DFT results

| Compound | Space group | System | Theory | Remark | Result | experimental value |
|---|---|---|---|---|---|---|
| trigonal ordered WS0.25Se1.75 | P3m1 | - | rev-vdW-DF2 | - | electron effective mass 0.55 m_e | - |
| trigonal ordered TiS0.5Te1.5 | P3m1 | - | rev-vdW-DF2 | doubtful | density of states within about 0.2 eV of the Fermi level 0.439 states/eV per atom | - |
| delafossite CuScO2 | R-3m | - | HSE03+SOC | - | theoretical smallest direct gap 3.412 eV | optical gap 3.88 eV (3-layer polytype, powder, UV-vis absorption spectra) |
| orthorhombic ordered Hf0.5Zr0.5NbO4 | Pmm2 | - | SevenNet-l3i5 (machine-learned potential) | without LO-TO splitting | highest zone-center phonon 608 cm-1 | - |
| Hf2Ag | I4/mmm | - | r2SCAN+SOC | - | formation energy -0.1 eV/atom | - |
| MnRhNiSn | F-43m | - | PBEsol | - | density of states within about 0.2 eV of the Fermi level 0.741 states/eV per atom; mean Fermi velocity 4.054 10⁵ m/s; spin polarisation near the Fermi level -31.71 %; largest spin moment on one atom 3.489 μB | - |
| CdPb3TeSe3 | Cm | - | PBEsol | doubtful | bulk modulus 36 GPa | - |
| hexagonal MoSeTe | P-6m2 | (0001) biaxial strain, ε_∥ = +2.25%, ε_⊥ = 0 | r2SCAN | - | theoretical smallest direct gap 0.935 eV | - |
| NiCu2Zn | P4/mmm | - | SevenNet-l3i5 (machine-learned potential) | - | formation energy -0.1 eV/atom | - |
| tetragonal In2NP | P-4m2 | - | HSE06 | - | theoretical band gap 0.0 eV | - |
| trigonal Pt2Ni3Ge2Si3 | P3m1 | at 6 GPa | PBEsol | - | density of states within about 0.2 eV of the Fermi level 0.437 states/eV per atom | - |
| orthorhombic ordered NbAs0.5P0.5 | Imm2 | (001) biaxial strain, ε = -0.75% | PET-OMAD-S (machine-learned potential) | - | volume 16 Å³/atom | - |
| monoclinic CoGe | C2/m | (001) biaxial strain, ε = +4.5% | PBE | - | longest distance from Ge to its first shell of neighbours 2.675 Å; strain normal to the (001) plane -2.573 % | - |
| β-Co | - | - | rSCAN | - | density of states within about 0.2 eV of the Fermi level 0.701 states/eV per atom; mean Fermi velocity 5.311 10⁵ m/s; spin polarisation near the Fermi level -65.86 %; largest spin moment on one atom 1.961 μB | Co (cubic close-packed (fcc), nanocrystalline, Fm-3m): ordered moment 1.8 μB (film, 21.6 nm, for Co, 300 K, SQUID magnetometry) |
| cubic Ti4Ge3C | P-43m | - | PET-MAD-S 1.6 (machine-learned potential) | doubtful: the cell is unstable against strain in DFT | elastic constant C11 75.17 GPa; elastic constant C12 81.35 GPa; elastic constant C44 -78.83 GPa | - |
| HgZnSSe | Pmm2 | - | PBEsol | - | formation energy -0.5 eV/atom | - |